First-principles data

r2SCAN run on CuTi (Amm2), -3% uniaxial strain along [100] finished: maximum first-shell bond length around copper = 2.885 Å, average lateral strain = 1.067 %
PBEsol run on anti-NiAs-type NbN finished: elastic Debye temperature θD = 720.7 K; vs lab value: NbN (hexagonal epsilon-NbN, P63/mmc): Debye temperature = 738 K (ceramic, 300 K, from elastic constants, ultrasonic interferometry)
PBEsol run on Pd5Ca (P6/mmm) finished: DOS within ~0.2 eV of EF = 0.859 states/eV per atom, G_VRH = 60.93 GPa, aggregate Young's modulus Y (VRH) = 159.3 GPa, elastic tensor component C11 = 206.2 GPa, elastic tensor component C12 = 94.47 GPa, elastic tensor component C13 = 94.35 GPa
r2SCAN run on TiHfAl4O10 (Amm2), -1.2% biaxial strain in the (001) plane finished: calculated VBM–CBM gap = 3.6 eV
AM05 run on Bi2ZnAlCu12 (P-6m2), -2.4% uniaxial strain along [11-20] finished: DOS within ~0.4 eV of EF = 0.312 states/eV per atom
RPBE run on cubic perovskite TiPbO3 finished: atomic volume = 13 Å^3/atom; vs lab value: TiPbO3 (P4mm): volume = 12.66 Å³/atom (90 K, diffraction)
PBEsol run on SnGeBi4Te8, sheet, +2% uniaxial strain in its plane, at right angles to a shortest lattice vector, other dimensions held finished: nearest-neighbor distance averaged over all atoms = 3.014 Å, geometric thickness (center to center of the outermost atoms) = 11.14 Å, shortest Te–X distance (X in the first shell) = 2.798 Å, maximum first-shell bond length around tellurium = 3.313 Å
MACE-MPA-0 (machine-learned potential) run on GaTlOSe (Pmm2) finished: formation energy from the elements = -0.9 eV/atom